{"compound": "HfCl₃", "space_group": "P6₃/mcm", "system": "pressurized to 1 GPa", "method": "LDA", "mean atomic volume [A^3/atom]": 22.2}
{"compound": "YPt₅", "space_group": "P6/mmm", "method": "PBEsol", "remark": "doubtful", "DOS within ~0.2 eV of EF [states/eV per atom]": 0.631}
{"compound": "VCl₃", "system": "atomically thin sheet", "method": "LDA", "remark": "not the ground state", "workfunction [eV]": 5.85}
{"compound": "RbLaS₂", "space_group": "R3̄m", "system": "+1.6% [0001] uniaxial strain", "method": "PBEsol", "average transverse strain [%]": -0.353}
{"compound": "GeSSe", "space_group": "Cc", "system": "-1% [001] uniaxial strain", "method": "PBE", "theoretical Eg [eV]": 2.00}
{"compound": "Fe3NiP4O16", "space_group": "Pm", "method": "r²SCAN", "maximum site-projected spin moment [μB]": 4.160}
{"compound": "Ti₂CN", "space_group": "R3̄m", "system": "biaxial ε∥ = -2%, (0001) plane", "method": "GFN1-xTB (tight binding)", "total energy per atom referenced to zero strain [meV atom⁻¹]": 10.75, "mean in-plane stress (negative in compression) [GPa]": -9.646}
{"compound": "Li2Sr4Mn3P6", "space_group": "Cmcm", "method": "PBE", "ΔEf [eV atom⁻¹]": -0.77}
{"compound": "SrCd₂As₂", "space_group": "P3̄m1", "system": "constrained to the SrCd₂P₂ lattice", "method": "PBEsol", "average nearest-neighbor distance ⟨dNN⟩ [angstrom]": 2.728, "⟨dNN⟩ (As site, 7-fold coordination) [angstrom]": 2.838}
{"compound": "Ni3B", "space_group": "Pnma", "system": "at 3 GPa", "method": "r²SCAN", "mean atomic volume [A^3/atom]": 9.1, "measured": "Ni3B (Pnma) at ambient pressure: volume = 9.48 Å³/atom (293 K, diffraction)"}
{"compound": "α-LiAlO₂", "method": "PBE+D3(BJ)", "CBM effective mass [m₀]": 0.51}
{"compound": "MoWS₂Se₂", "space_group": "P3m1", "method": "PBE+D3(BJ)", "mass per unit volume [g/cm^3]": 7.489, "average nearest-neighbor distance ⟨dNN⟩ [angstrom]": 2.448, "lattice parameter a [angstrom]": 3.214, "cell length c [angstrom]": 12.44, "⟨dNN⟩ (W site, 6-fold coordination) [angstrom]": 2.472}
{"compound": "K₂TaNbO₆", "space_group": "Pmm2", "method": "PET-OMAD-S (machine-learned potential)", "mean atomic volume [A^3/atom]": 12.7}
{"compound": "Ba2SnTiO6", "space_group": "P4/mmm", "system": "+1% biaxial strain in the (110) plane", "method": "PBE", "remark": "doubtful", "CBM effective mass [m₀]": 0.40}
{"compound": "ordered Sc₀.₅In₀.₅N", "space_group": "R3̄m", "system": "pressurized to 6 GPa", "method": "HSE06", "theoretical Eg [eV]": 3.14}
{"compound": "CdZn₄S₃Se₂", "space_group": "R3m", "method": "PET-MAD-S 1.6 (machine-learned potential)", "bulk modulus B0 [GPa]": 65}
{"compound": "In4GaAl2Sb7", "space_group": "R3m", "method": "LDA", "ΔEf [eV atom⁻¹]": -0.10}
{"compound": "V6GaSn", "space_group": "Pm-3", "system": "spins alternating (111) planes", "method": "LDA", "remark": "doubtful: it includes the strain energy of another functional's geometry", "ΔE with respect to the FM-initialized state [meV per V atom]": -0.73}
{"compound": "BaCaHfZrO₆", "space_group": "I4̄", "system": "biaxial ε∥ = -1%, (100) plane", "method": "mBJ", "theoretical Eg [eV]": 4.99}
{"compound": "Ti3Ta2Rh4Cu", "space_group": "P4mm", "method": "RPBE", "remark": "doubtful: it includes the strain energy of another functional's geometry", "ΔEf [eV atom⁻¹]": -0.44}
{"compound": "Ge₂As₂Te₅", "space_group": "P3̄m1", "method": "rev-vdW-DF2", "direction-averaged hole mass mh (harmonic mean) [m₀]": 0.070}
{"compound": "HfZrS₃O", "space_group": "Amm2", "method": "PW91", "DOS within ~0.4 eV of EF [states/eV per atom]": 0.072}
{"compound": "GeSiN₂O", "space_group": "Cm", "method": "PBE0", "theoretical Eg [eV]": 5.82}
{"compound": "ordered Cd₀.₅Hg₀.₅Te", "space_group": "P3m1", "system": "+2% (0001) biaxial strain, out-of-plane dimension fixed", "method": "LDA", "remark": "without LO-TO splitting", "maximum zone-center phonon frequency (no LO-TO splitting) [1/cm]": 141}
{"compound": "ZrNBr", "system": "atomically thin sheet, constrained to the ZrNCl lattice", "method": "PBEsol", "theoretical Eg [eV]": 1.64}
{"compound": "NiBr₂", "system": "atomically thin sheet, uniaxial strain εyy = +1%, y in-plane and ⊥ shortest lattice vector", "method": "PBE", "conduction band minimum below the vacuum level [eV]": 4.97}
{"compound": "Ti₆CN₅", "space_group": "C2/m", "system": "+2.25% (100) biaxial strain, out-of-plane dimension fixed", "method": "PBEsol", "DOS within ~0.4 eV of EF [states/eV per atom]": 0.382}
{"compound": "LaCu₂Si₂", "space_group": "I4/mmm", "system": "+1.5% [110] uniaxial strain", "method": "PET-OMAD-S (machine-learned potential)", "total energy per atom referenced to zero strain [meV atom⁻¹]": 1.537, "axial stress under uniaxial loading (tensile positive) [GPa]": 1.986}
{"compound": "ordered Ge₀.₅Si₀.₅O₂", "space_group": "P2₁2₁2", "system": "biaxial ε∥ = +2.4%, (100) plane", "method": "PBEsol", "lowest zone-center optical phonon frequency (negative if imaginary) [1/cm]": 227.0, "average high-frequency dielectric constant": 4.101, "long-wavelength refractive index n∞ averaged over polarisation directions": 2.025}
{"compound": "WMoSe₂Te₂", "space_group": "P2₁/m", "system": "+2.25% uniaxial deformation along [100], cell otherwise fixed", "method": "LDA", "DOS within ~0.4 eV of EF [states/eV per atom]": 0.353}
{"compound": "LuNbO₄", "space_group": "P4̄m2", "method": "PET-MAD-S 1.6 (machine-learned potential)", "mean atomic volume [A^3/atom]": 11.0}
{"compound": "Fe₁₂Pt₃Pd", "space_group": "I4/mmm", "system": "+2% uniaxial deformation along [001], cell otherwise fixed", "method": "PBEsol", "average nearest-neighbor distance ⟨dNN⟩ [angstrom]": 2.589, "min. Fe–1NN distance [angstrom]": 2.588, "maximum distance from Fe to its first-shell neighbors [angstrom]": 2.631}